Computed values

| Formula | Space group | Case | Theory | Average volume per atom [Å³ per atom] | experimental value |
|---|---|---|---|---|---|
| calcium cadmium phosphide CaCd2P2 | P-3m1 | -1.2% biaxial strain parallel to (0001) | DFT (PBEsol) | 21.4 | unstrained CaCd2P2 (P-3m1): volume 22.28 Å³/atom (diffraction) |
| IrSe2 | P42/mnm | - | SCAN | 20.3 | IrSe2 (Pnma): volume 19.35 Å³/atom (diffraction) |
| osmium oxide OsO2 | P42/mnm | - | vdW-DF-C09 | 10.6 | volume 10.75 Å³/atom (diffraction) |
| Li3As | P63/mmc | +3% uniaxial strain along [0001] | PBEsol+D3(BJ) | 15.0 | unstrained Li3As (P63/mmc): volume 16.27 Å³/atom (diffraction) |
| rock-salt KI | - | - | r²SCAN+D4 | 43.9 | volume 43.78 Å³/atom (diffraction) |
| LaPt2B2C | I4/mmm | - | DFT (PBEsol) | 13.2 | - |
| magnesium zinc oxide MgZn2O3 | P3m1 | uniaxially strained by +0.5% along [0001] | SevenNet-0 (machine-learned potential) | 12.4 | - |
| indium gallium nitride InGaN2 | R3m | uniaxially strained by +1.2% along [0001] | GFN1-xTB (tight binding) | 15.0 | - |
| iridium oxide IrO2 | P42/mnm | - | DFT (PBEsol) | 10.6 | volume 10.68 Å³/atom (diffraction) |
| graphite (C) | P63/mmc | +0.5% biaxial strain parallel to (0001) | DFT-LDA | 8.8 | unstrained C (P63/mmc): volume 8.82 Å³/atom (diffraction) |
| rock-salt YS | Fm-3m | +0.8% biaxial strain in the (001) plane | DFT (PBEsol) | 20.6 | unstrained YS (Fm-3m): volume 20.65 Å³/atom (diffraction) |
| CuGaSe2 | R-3m | - | DFT (PBEsol) | 22.4 | CuGaSe2 (I-42d): volume 21.76 Å³/atom (293 K, diffraction) |
| zirconium titanium carbide ZrTiC2 | P4/mmm | - | PET-OMAD-S (machine-learned potential) | 11.4 | - |
| zinc-blende CdS | F-43m | - | rSCAN | 25.2 | volume 24.81 Å³/atom (diffraction) |
| wurtzite BP | - | - | r²SCAN+D3(BJ) | 11.5 | BP (F-43m): volume 11.68 Å³/atom (diffraction) |
| CuMgPdSn | F-43m | - | DFT (PBEsol) | 16.1 | - |
| scandium aluminum nitride ScAl3N4 | P3m1 | - | DFT (PBEsol) | 11.4 | - |
| GeSi3 | P-4m2 | - | DFT (PBEsol) | 20.8 | - |
| TiWCuAl intermetallic | F-43m | - | optB88-vdW | 15.0 | - |
| MgCNi3 | Pm-3m | at 6 GPa | PET-OMAD-S (machine-learned potential) | 10.4 | - |
| wurtzite ZnO | - | at 2.5 GPa | DFT (PBE) | 12.2 | ZnO (P63mc) at ambient pressure: volume 11.80 Å³/atom (diffraction) |
| face-centered cubic Pt | - | uniaxially strained by -2.4% along [110] | PW91 | 15.6 | unstrained Pt (Fm-3m): volume 15.09 Å³/atom (diffraction) |
| gallium aluminum nitride Ga2AlN3 | I-4m2 | -1% biaxial strain parallel to (001) | PET-MAD-S 1.6 (machine-learned potential) | 11.0 | - |
| CuAl | R-3m | - | DFT-LDA | 13.0 | CuAl (C2/m): volume 14.03 Å³/atom (diffraction) |
| strontium nitride Sr2N | R-3m | - | PET-OMAD-S (machine-learned potential) | 30.5 | - |
| PbHCl | P4/nmm | - | DFT (r2SCAN) | 19.3 | - |
| aluminum gallium nitride Al2GaN3 | P-3m1 | - | DFT (PBEsol) | 8.7 | - |
| wurtzite CdSe | P63mc | -3% biaxial strain parallel to (0001) | Stillinger-Weber (force field) | 26.5 | unstrained CdSe (P63mc): volume 28.05 Å³/atom (diffraction) |
| alpha-NaAlO2 | R-3m | - | DFT-LDA | 9.1 | - |
| double perovskite Ba2ZnMoO6 | - | - | DFT (PBEsol) | 13.1 | - |
| AlGa3P4 | I-42m | - | DFT (PBEsol) | 20.2 | - |
| wurtzite AlP | - | - | rSCAN | 20.5 | - |